DFT results

DFT (r2SCAN) run on chalcopyrite AgInTe₂ finished: cell volume per atom = 34.1 A^3/atom; vs measured: volume = 33.02 Å³/atom (diffraction)
DFT (r2SCAN) run on NiO₂ (P4₂/mnm, #136) finished: cell volume per atom = 8.7 A^3/atom